Benchmark for CuC2H3PO3·H2O (P21/c)

Volume: calculated: r²SCAN+U+rVV10 10.04 Å³/atom; r²SCAN+rVV10 10.04 Å³/atom | experiment: 10.57 Å³/atom (293 K, diffraction)